DFT results

| compound | symmetry | system | method | remark | result | measured |
|---|---|---|---|---|---|---|
| Sn2GeSi | P-4m2 | -1% biaxial strain in the (001) plane | PBEsol | - | energy relative to the unstrained cell 1.691 meV/atom; mean in-plane stress, positive in tension -0.972 GPa | - |
| tetragonal AlScLu2O6 | I4/m | pressure: 16 GPa | PBE | doubtful | hole mass (harmonic mean over directions) 1.286 m_e | - |
| CsRbCl2 | P-3m1 | +1% biaxial strain in the (0001) plane | PBEsol | - | volume 38 Å³/atom | - |
| tetragonal Cd5S2Se2Te | I-4m2 | - | r2SCANh | - | calculated smallest direct gap 1.486 eV | - |
| cubic VMg2O4 | Fd-3m | shear strain of +2.4% between the [001] and [110] directions | LDA | doubtful | density of states within about 0.4 eV of the Fermi level 0.378 states/eV per atom; spin polarisation near the Fermi level 97.12 % | - |
| Ta2MoN3 | P-62m | - | PBE | - | density 12.19 g/cm³; mean distance to the nearest neighbour 2.070 Å; lattice constant a 5.197 Å; lattice constant c 2.911 Å; mean distance from the Mo site to its 3 nearest neighbours 2.021 Å | - |
| tetragonal TaSbSe5 | I4mm | - | optB86b-vdW | - | calculated band gap 0.0 eV | - |
| cubic InFe2Tm | Fm-3m | - | PBEsol | - | elastic constant C12 73.05 GPa; elastic constant C44 46.68 GPa; largest spin moment on one atom 2.216 μB; Poisson's ratio (Hill average) 0.321; longitudinal speed of sound in a polycrystal 3.702 km/s; transverse speed of sound in a polycrystal 1.899 km/s | - |
| rhombohedral Bi2S3 | R-3m | - | PBE+D3(BJ) | - | density 6.708 g/cm³; mean distance to the nearest neighbour 2.778 Å; lattice constant a 4.013 Å; lattice constant c 27.39 Å; mean distance from the S site to its first shell of neighbours 2.848 Å | Bi2S3 (bismuthinite, Pnma): density = 6.78 g/cm³ |
| B2 TiAl | Pm-3m | - | AM05 | - | density of states within about 0.2 eV of the Fermi level 1.166 states/eV per atom; mean Fermi velocity 2.740 10⁵ m/s; energy relative to the CuPt type structure -89.40 meV/atom | - |
| monoclinic HfS3 | P2_1/m | +3% biaxial strain parallel to (001) | PBE+D3(BJ) | doubtful | mean electronic relative permittivity 7.325; long-wavelength refractive index (mean over directions) 2.707 | - |
| tetragonal HfAl2BaO6 | P4/mmm | - | PBE | without LO-TO splitting | highest zone-center phonon frequency 857 cm-1 | - |
| hexagonal GeSiO4 | P6_3 | - | PBE | doubtful: it includes the strain energy of another functional's geometry | formation energy -2.2 eV/atom | - |
| rhombohedral Al2S3 | R-3c | - | HSEsol | - | calculated smallest direct gap 3.611 eV | Al2S3 (α, P61): band gap = 4.1 eV (300 K) |
| cubic KBr | Fm-3m | constrained to the RbBr lattice | PBEsol | without LO-TO splitting | highest zone-center phonon frequency 77 cm-1 | KBr (Fm-3m): highest zone-centre phonon = 115 cm⁻¹ (film, far-infrared transmission) |
| LuLaGeI2 | - | freestanding sheet, +2.4% equibiaxial in-plane strain | PBEsol | doubtful | ionization energy 4.7 eV | - |
| trigonal Al3CuCo | P3m1 | -1% biaxial strain parallel to (11-20) | CHGNet 0.3.0 (machine-learned potential) | - | energy relative to the unstrained cell 1.225 meV/atom; mean in-plane stress, positive in tension -1.411 GPa | - |
| Sc3B5N8 | P3m1 | - | r2SCAN+D3(BJ)-ATM | - | calculated band gap 0.0 eV | - |
| α-GeTe | - | - | r2SCAN+rVV10 | - | volume 27 Å³/atom | GeTe (Fm-3m): volume = 26.81 Å³/atom (diffraction) |
| tetragonal Zn3Mg2O5 | I-4m2 | +1.5% strain along [001], no Poisson relaxation | PBEsol | - | mean distance to the nearest neighbour 1.982 Å; shortest distance from Zn to its first shell of neighbours 1.984 Å; longest distance from Zn to its first shell of neighbours 1.989 Å | - |
| rhombohedral Pt2CsSe3 | R-3m | - | r2SCAN | - | volume 29 Å³/atom | - |
| orthorhombic Ti2SiGe | Pmmm | - | PBEsol | - | density of states within about 0.2 eV of the Fermi level 0.592 states/eV per atom | - |
| tetragonal W6Ta | I4/mmm | -1.5% biaxial strain parallel to (001) | PBE | - | volume 16 Å³/atom | - |
| monoclinic Zn3Cd2MgO6 | Cm | +3.6% biaxial strain parallel to (100) | PBEsol+D3(BJ) | - | calculated band gap 0.4 eV | - |
| monoclinic Cd3S3O10 | P2_1 | - | PBEsol | - | formation energy -1.3 eV/atom | - |
| BiSbTe3 | - | freestanding sheet | LDA | - | lowest optical phonon at the zone centre (negative if imaginary) 43.77 cm⁻¹ | - |
| Au3Cu4 | Imm2 | +1% biaxial strain in the (001) plane | PBE | - | density of states within about 0.2 eV of the Fermi level 0.275 states/eV per atom | - |
| Ni2PBr | P-6m2 | - | PBEsol | - | volume 15 Å³/atom | - |
| tetragonal HfZrSr2O6 | P4/mcc | - | PBE | - | energy relative to the I4/m order 0.348 meV/atom | - |
| orthorhombic Nb3Zr2CN4 | Immm | -3% biaxial strain parallel to (001) | optB88-vdW | - | calculated band gap 0.0 eV | - |
| MgHgSeTe | Pmm2 | - | HSE06 | - | calculated smallest direct gap 1.240 eV | - |
| cubic CoPtSi | F-43m | - | LAK | - | density of states within about 0.2 eV of the Fermi level 0.416 states/eV per atom; mean Fermi velocity 6.997 10⁵ m/s | - |